Within HISS, tetragonal FeF2 in I4/mmm, #139 is found to have a volume per atom of 10.8 Å³/atom. Experiment gives FeF2 (P42/mnm) a volume of 12.16 Å³/atom (diffraction).

Pt2Co3Ni2Al7 in P2/m (+4.5% shear strain between [010] and [100]) was studied in r2SCAN, where its electronic density of states near the Fermi level (within about 0.4 eV) equals 0.288 states/eV per atom, its degree of spin polarisation around EF equals 2.12 % and its max. atomic spin moment ms equals 1.172 μ_B.

Within PBEsol, monoclinic ordered Ag2In0.5Ga2.5 in Cm, #8 (on the lattice of Pd4InGa5) is found to have an average nearest-neighbor distance ⟨dNN⟩ of 2.574 Å and a mean distance d_avg of the 11 nearest atoms from the Ag site of 2.812 Å.

monoclinic As3AuO6 in C2/m, #12 (at 2 GPa) was studied in PBEsol, where its median optical transition energy equals 5.938 eV.

Within r2SCAN, tetragonal Ba2LuWO6 in I4/mmm, #139 is found to have a volume per atom of 14.5 Å³/atom.

Within LDA, hexagonal VMoN2 in P-6m2, #187 is found to have an electronic density of states near the Fermi level (within about 0.2 eV) of 0.471 states/eV per atom and a Fermi velocity averaged over the Fermi surface of 4.237 10⁵ m/s.

Within r2SCAN, cubic Sc2RuPd in Fm-3m, #225 (on the lattice of Sc2RuNi) is found to have a theoretical band gap Eg of 0.00 eV.

trigonal BaRhO6I in P312, #149 (at 5 GPa) was studied in HSE06 (remark: doubtful: two programs disagree under PBEsol), where its unit-cell edge length a equals 5.159 Å and its average nearest-neighbor distance ⟨dNN⟩ equals 1.971 Å.

Within PBEsol, hexagonal ZrIrPb in P-62m, #189 (remark: without LO-TO splitting) is found to have a highest Γ-point phonon frequency of 184 cm^-1.

monoclinic CsScH2P2O8 in P21/c, #14 (+3% uniaxial strain along [100]) was studied in PBEsol, where its energy difference ΔE with respect to the unstrained lattice equals 3.002 meV/atom and its uniaxial stress (tension positive) equals 2.573 GPa.

hexagonal LiS in P63/mmc, #194 (+3% biaxial strain in the (0001) plane) was studied in HSE06, where its theoretical band gap Eg equals 2.44 eV.

orthorhombic NiPtSi2 in Pmc21, #26 was studied in SevenNet-l3i5 (machine-learned potential), where its volume per atom equals 13.7 Å³/atom.

Within LDA, orthorhombic Mn2FeCo in Imm2, #44 (remark: without LO-TO splitting) is found to have a highest Γ-point phonon frequency of 323 cm^-1.

monoclinic Cu2CdSnS4 in C2, #5 was studied in rev-vdW-DF2+SOC, where its theoretical band gap Eg equals 0.00 eV. Experimentally, Cu2CdSnS4 (I-42m) has a band gap of 1.37 eV.

AsN9 in R-3 was studied in r2SCAN+D3(BJ), where its volume per atom equals 14.5 Å³/atom.

Within LDA, triclinic C6H4F8N2O6 in P-1, #2 (remark: doubtful) is found to have a hole effective mass mh* harmonically averaged over directions of 9.165 m_e.

Within HSE06, BaSrFeSbO6 in F-43m (remark: doubtful: it includes the strain energy of another functional's geometry) is found to have a formation enthalpy of -2.27 eV/atom.

monoclinic Li6H2ClF3 in Cm, #8 was studied in HSE06, where its mean distance d_avg of the 6 nearest atoms from the Li site equals 2.175 Å.

cubic BaSiBr6 in Fm-3m, #225 was studied in r2SCAN (remark: doubtful), where its hole effective mass mh* harmonically averaged over directions equals 2.073 m_e.

Mg5RhCu in P4/mmm was studied in PET-OMAD-S (machine-learned potential), where its lowest zone-center optical phonon frequency (negative if imaginary) equals 70.67 cm^-1.

trigonal Ba3SSe2 in P-3m1, #164 (-1% biaxial strain in the (11-20) plane) was studied in PBEsol, where its volume per atom equals 33.7 Å³/atom.

monoclinic Cu2CdSiS2Se2 in C2, #5 (+1.5% shear strain between [100] and [010]) was studied in PBEsol+D3(BJ), where its theoretical band gap Eg equals 0.55 eV.

Within DD-PBE0, tetragonal XeF2 in I4/mmm, #139 (-0.75% uniaxial strain along [001]) is found to have a theoretical minimum vertical band gap of 7.288 eV.

monoclinic Zn3AsCl3 in Pm, #6 was studied in GAM, where its hole effective mass mh* harmonically averaged over directions equals 0.323 m_e.